Compound & Symmetry & System & Functional & Remark & Result & experimental value \\
\hline
gaspéite (NiCO$_3$) & - & - & PBEsol & not the ground state & directionally averaged hole effective mass (harmonic mean) 1.942 m₀; maximum atom-resolved spin moment 1.590 μ_B & ordered moment 1.9 μB (for Ni, at 4.5 K, by neutron diffraction, on a powder) \\
Mg$_6$MnAs$_2$ & P-62m, #189 & P-62m order with 50% unlike pairs & PBEsol+DMFT & - & largest lasting magnetic moment of any d shell in the paramagnetic regime 3.101 μ_B; largest instantaneous d-shell magnetic moment 3.228 μ_B & - \\
Sr$_3$V$_2$Se$_7$ & I4/mmm, #139 & at 4.5 GPa & HSE06 & - & magnetic moment 0.19 μ_B/atom & - \\
MnCu$_2$ & P2$_1$/m, #11 & - & SevenNet-l3i5 (machine-learned potential) & doubtful: it relaxed to a cell whose proportions differ from the given one's by over 8% & formation energy from the elements 0.09 eV per atom & - \\
PdSn3P4 & Fmm2 & - & SevenNet-l3i5 (machine-learned potential) & - & volume per atom 24.9 Å3/atom & - \\
Cu$_2$HPSe$_4$ & P1, #1 & - & PET-OMat-S (machine-learned potential) & - & formation energy from the elements -0.09 eV per atom & - \\
TaCo3Al2 & P4/mmm & - & r2SCAN & - & density of states within about 0.2 eV of the Fermi energy 0.438 states/eV per atom & - \\
BiSb3Se3 & R-3m & - & r²SCAN+rVV10 & - & density of states within about 0.4 eV of the Fermi energy 0.087 states/eV per atom & - \\
FeTi$_2$Si$_2$ & C2/m, #12 & - & HSE06 & - & calculated band gap 0.00 eV & - \\
Mn2FeSi & P4/mmm & - & rMS-RPBEl & - & volume per atom 11.4 Å3/atom & - \\
MnCo$_2$Ge & Fm-3m, #225 & +1.5% biaxial strain in the (001) plane & LDA & - & orbital magnetic moment of the most magnetic element 0.018 μ_B; strain energy 4.287 meV per atom; average in-plane stress (tensile positive) 4.110 GPa & - \\
NiAs-type IrSn & P6$_3$/mmc, #194 & -1.5% biaxial strain in the (11-20) plane & PET-OMAD-S (machine-learned potential) & - & volume per atom 19.0 Å3/atom & unstrained IrSn (P63/mmc): volume 19.05 Å³/atom (diffraction) \\
Ga2CrTeO8 & Cmmm & +2.4% biaxial strain in the (001) plane & LAK & - & calculated band gap 0.40 eV & - \\
aluminum trichloride & P21/c & at 8 gigapascals & G0W0+BSE & - & binding energy E$_b$ of the lowest-energy direct exciton 0.626 eV; index of refraction n at a wavelength of 589 nm accounting for electron-hole attraction 1.963 & AlCl3 (C2/m) at ambient pressure: refractive index 1.56 (at 589 nm) \\
C$_2$HgN$_2$Te$_2$ & Cmce, #64 & - & r²SCAN+D3(BJ) & - & density of states within about 0.4 eV of the Fermi energy 0.344 states/eV per atom & - \\
CdS & R-3m & - & rev-vdW-DF2 & - & bulk modulus K 29 GPa & CdS (P63mc): bulk modulus 62 GPa \\
TaNi$_2$B$_4$ & Immm, #71 & - & SevenNet-0 (machine-learned potential) & without LO-TO splitting & ω$_{max}$(Γ) 768 cm⁻¹ & - \\
ordered Cd$_{0.5}$Zn$_{0.5}$Se$_{0.75}$Te$_{0.25}$ & C2, #5 & - & PBEsol & - & formation energy from the elements -0.54 eV per atom & - \\
CoCuO$_4$ & Cmmm, #65 & - & r2SCAN & - & density of states within about 0.2 eV of the Fermi energy 0.425 states/eV per atom; DOS spin polarization near E$_F$ -55.06 %; maximum atom-resolved spin moment 1.013 μ_B & - \\
orthorhombic BeSiN$_2$ & - & - & PET-OMAD-S (machine-learned potential) & - & volume per atom 8.3 Å3/atom & volume 8.36 Å³/atom (diffraction) \\
GaBiSe$_2$Te & P3m1, #156 & +1.6% biaxial strain in the (0001) plane & mBEEF & - & density of states within about 0.2 eV of the Fermi energy 0.042 states/eV per atom & - \\
HfSnSe$_4$ & P-3m1, #164 & +2% biaxial strain in the (0001) plane & PBE0 & - & calculated band gap 1.75 eV & - \\
ordered Zn$_{0.5}$Cd$_{0.5}$S$_{0.25}$Se$_{0.5}$Te$_{0.25}$ & Amm2, #38 & - & r2SCAN & - & a 4.184 Å; lattice parameter b 8.363 Å; c 12.01 Å; ρ 5.319 g/cm^3; mean nearest-neighbour distance 2.496 Å & - \\
LaAuGa6 & P4/mmm & -3% biaxial strain in the (001) plane & r2SCAN & - & volume per atom 19.1 Å3/atom & - \\